First-principles data

Calculations on rhombohedral As3In7NP3 (space group R3m) with SevenNet-0 (machine-learned potential) yield a volume per atom of 26.0 Å^3/atom.
Calculations on Ag2CeN2 (space group P-3m1) (-1.2% biaxial strain in the (0001) plane) with MACE-MPA-0 (machine-learned potential) yield a strain energy per atom of 2.691 meV atom⁻¹ and an average in-plane normal stress (+ tensile, − compressive) of -2.340 GPa.
With PBEsol, we obtain for TmZnIn (space group P63/mmc) a volume per atom of 21.9 Å^3/atom.
With PBEsol, we obtain for ZrSi2 (space group Cmcm) (at 10 GPa) a volume per atom of 15.3 Å^3/atom. In the lab, ZrSi2 (Cmcm) at ambient pressure shows a volume of 16.79 Å³/atom (diffraction).
Calculations on Os2B3 (space group P63/mmc) with r²SCAN yield a volume per atom of 9.6 Å^3/atom.
With r2SCAN+D3(BJ), we obtain for rhombohedral Sb2TeZn (space group R3m) a K0 of 35 GPa.
Calculations on monoclinic AgAlS4Sn (space group C2) with PET-OMAD-S (machine-learned potential) yield a K0 of 32 GPa.
Calculations on CaAgAsS4 (space group I-4) with r²SCAN (remark: doubtful) yield a directionally averaged hole effective mass (harmonic mean) of 3.567 m0.
With TASK, we obtain for trigonal Al2Bi2Se5 (space group P-3m1) a theoretical energy band gap of 0.00 eV.
With mBEEF, we obtain for trigonal Al2Rh2Si (space group P-3m1) (at the lattice parameters of Co2Al2Si) a density of states within about 0.2 eV of the Fermi energy of 0.322 states/eV per atom.
Calculations on triclinic AsSc4Se3Te (space group P1) (P1 ordered phase) with HSE06 yield a theoretical energy band gap of 0.00 eV.
Calculations on orthorhombic Au5Fe2Si (space group Pbam) (at the lattice parameters of Fe2Rh5Si) with r²SCAN yield a polycrystalline longitudinal sound velocity of 5.019 km/s, a transverse wave speed cT in a polycrystalline solid of 1.899 km/s and a Debye temperature derived from elastic moduli of 270.7 K.
With LDA, we obtain for orthorhombic SSn (space group Imm2) (remark: doubtful: it includes the strain energy of another functional's geometry) a formation energy per atom of -0.60 eV per atom. When SSn (Pnma) is measured, the formation enthalpy is -100 kJ/mol (298 K).
Calculations on orthorhombic O2S (space group Aea2) with GW (G₀W₀@r2SCAN) yield a theoretical energy band gap of 7.03 eV.
Calculations on orthorhombic LaO4Y2 (space group Cmcm) with r²SCAN yield a density of states within about 0.4 eV of the Fermi energy of 0.216 states/eV per atom, an isotropic shear modulus μ (Hill approximation) of 73.25 GPa, a Young's modulus E in the Hill approximation of 188.9 GPa, a Voigt-Reuss-Hill Poisson ratio ν_VRH of 0.289, a polycrystalline longitudinal sound velocity of 6.367 km/s and a transverse wave speed cT in a polycrystalline solid of 3.466 km/s.
Calculations on L12 AuPd3 with PBEsol yield a mass density of 14.18 g cm⁻³, an average nearest-neighbour interatomic distance of 2.775 Å, a cell length a of 3.925 Å and an avg. NN distance at the Pd site (12 neighbors) of 2.775 Å.
With PBEsol+D3(BJ), we obtain for wurtzite AlN (+3% [1-100]/[11-20] shear strain) (remark: doubtful: the result may have an error that comes from the set-up or the analysis) a directionally averaged hole effective mass (harmonic mean) of 0.690 m0.
With PET-OMAD-S (machine-learned potential), we obtain for Rb2InH5 (space group P4/mmm) a frequency of the lowest Γ-point optical mode (negative values denote imaginary frequencies) of 53.64 cm⁻¹.
With PBEsol, we obtain for trigonal As3Ga2In4P3 (space group P3m1) an isotropic shear modulus μ (Hill approximation) of 31.96 GPa, a Young's modulus E in the Hill approximation of 82.13 GPa, an elastic modulus C11 of 110.8 GPa, an elastic modulus C12 of 42.77 GPa, an elastic modulus C13 of 35.52 GPa and an elastic modulus C33 of 124.2 GPa.
With PBEsol, we obtain for hexagonal AgPbSm (space group P63mc) (+1.5% [1-100]/[0001] shear strain) a spin polarization around the Fermi energy of 84.92 %, a highest spin magnetic moment among all atomic sites of 5.626 μ_B and a shear stress of 0.473 GPa.
Calculations on chalcopyrite As2CdSn (under uniaxial strain of +1% in the [100] direction) with PBEsol yield a strain energy per atom of 0.344 meV atom⁻¹ and a uniaxial stress (tension positive) of 0.433 GPa.
With r²SCAN, we obtain for MnGe (space group P213) (spins parallel) a density of states within about 0.2 eV of the Fermi energy of 0.462 states/eV per atom, a spin polarization around the Fermi energy of -14.46 % and a highest spin magnetic moment among all atomic sites of 2.748 μ_B. In the lab, MnGe (B20, P213) shows an ordered moment of 1.81 μB (for Mn, neutron powder diffraction).
With PBEsol, we obtain for hexagonal MgTe2Zr (space group P63/mmc) (P = 1 GPa) (remark: doubtful: the gap is so narrow that the bands may be inverted) an effective mass of electrons of 0.59 m0.
With PBEsol, we obtain for tetragonal AlCo5Ga4 (space group P4/mmm) (under uniaxial strain of +0.75% in the [110] direction) a volume per atom of 11.4 Å^3/atom.
Calculations on rhombohedral Au3NbS3Se (space group R3m) with M06-SX yield a theoretical direct band gap of 2.336 eV and a directionally averaged hole effective mass (harmonic mean) of 0.477 m0.
With PBEsol, we obtain for tetragonal CaO6SrTi2 (space group I-42m) (remark: doubtful) an effective mass of electrons of 0.82 m0.
With TASK, we obtain for trigonal Hf2S4Se6Sn3 (space group P3m1) ((0001) plane strained biaxially by +1.5%) an effective mass of electrons of 0.61 m0.
Calculations on tetragonal Au5HfY4 (space group P4/mmm) with MACE-MPA-0 (machine-learned potential) (remark: without LO-TO splitting) yield a highest Γ-point phonon frequency of 144 cm⁻¹.
Calculations on TiCo7 (space group P-6m2) (-1.5% biaxial strain in the (0001) plane) with MEAM (force field) yield a volume per atom of 11.2 Å^3/atom.
With SevenNet-0 (machine-learned potential), we obtain for tetragonal Al4CuMo10Ni (space group I-42m) an elastic modulus C44 of 52.39 GPa, a Voigt-Reuss-Hill Poisson ratio ν_VRH of 0.349, a polycrystalline longitudinal sound velocity of 6.131 km/s, a transverse wave speed cT in a polycrystalline solid of 2.950 km/s and a Debye temperature derived from elastic moduli of 399.5 K.
With r2SCAN+SOC, we obtain for Ti3Ge (space group Pm-3n) a theoretical energy band gap of 0.00 eV.
Calculations on triclinic C38H52N2Te2 (space group P-1) with HISS yield a theoretical energy band gap of 2.40 eV.